| Compound | Symmetry | Case | Method | Remark | Result | expt. |
|---|---|---|---|---|---|---|
| ReI$_{3}$ | #11 | - | DD-r2SCANH | - | calculated widest gap near the Fermi level 1.545 eV; calculated gap between filled and empty levels 1.545 eV | - |
| SnGe3SeTe3 | R3m | - | HSE06 | - | calculated widest gap near the Fermi level 0.560 eV; calculated gap between filled and empty levels 0.560 eV | - |
| AsSeS | #1 | - | rVV10 | - | calculated widest gap near the Fermi level 0.925 eV; calculated gap between filled and empty levels 0.925 eV | - |
| SrAsH | #160 | - | PBEsol | - | calculated widest gap near the Fermi level 0.455 eV; calculated gap between filled and empty levels 0.455 eV | - |
| Ba$_{3}$HfSn$_{2}$O$_{9}$ | #164 | point defect Bi$_\text{Sn}$, 25% Bi | HSE06 | doubtful: the moment doesn't fit the electron count, so bands are partly filled on this k-mesh | calculated widest gap near the Fermi level 1.336 eV; calculated gap between filled and empty levels 0.000 eV; net spin moment of the cell 0.777 μB; largest spin moment on one atom 0.181 μB | - |
| Ag$_{2}$ZnSnS$_{4}$ | #121 | point defect Si$_\text{Sn}$, 1 in 4 | PBEsol | - | calculated widest gap near the Fermi level 0.356 eV; calculated gap between filled and empty levels 0.356 eV | - |
| SiO2 | Ibam | Ir substituting for Si (site 1 of 2), 16.7% Ir | HSE06 | - | calculated widest gap near the Fermi level 2.092 eV; calculated gap between filled and empty levels 2.092 eV; net spin moment of the cell 1 μB; largest spin moment on one atom 0.478 μB | undoped SiO2 (phase not stated): band gap 9.0 eV (300 K) |
| YTlSeTe | P-6m2 | - | evGW0@r2SCAN | - | calculated widest gap near the Fermi level 1.449 eV; calculated gap between filled and empty levels 1.449 eV | - |
| SrAcO$_{2}$I | #107 | point defect Te$_\text{I}$, 1 in 5 | PBEsol | - | calculated widest gap near the Fermi level 2.893 eV; calculated gap between filled and empty levels 0.000 eV | - |
| Ga$_{2}$AlN$_{3}$ | #115 | point defect H$_\text{i}$ (q = 0), 48-atom cell | HSE06 | - | calculated widest gap near the Fermi level 3.401 eV; calculated gap between filled and empty levels 0.000 eV | Ga2AlN3 (alloy, P63mc): band gap 4.09 eV (film, photoluminescence peak) |
| ScInGaN$_{3}$ | #156 | - | LDA | - | calculated widest gap near the Fermi level 0.915 eV; calculated gap between filled and empty levels 0.915 eV | - |
| ZnWO4 | P2/c | Si substituting for O (3-fold site), 1 in 16 | PBEsol | doubtful | calculated widest gap near the Fermi level 1.285 eV | - |
| LiTl$_{2}$FeF$_{6}$ | #225 | - | B3LYP | - | calculated widest gap near the Fermi level 3.832 eV; calculated gap between filled and empty levels 3.832 eV; largest spin moment on one atom 4.215 μB | - |
| MgZn$_{2}$SeTe$_{2}$ | #156 | - | r2SCAN+D4 | - | calculated widest gap near the Fermi level 1.086 eV; calculated gap between filled and empty levels 1.086 eV | - |
| GeSi5 | Pmn21 | - | HSE06 | - | calculated widest gap near the Fermi level 1.099 eV; calculated gap between filled and empty levels 1.099 eV | - |
| TaMoSe$_{4}$ | - | free-standing 2D crystal | r2SCAN | - | calculated widest gap near the Fermi level 1.026 eV; calculated gap between filled and empty levels 0.322 eV | - |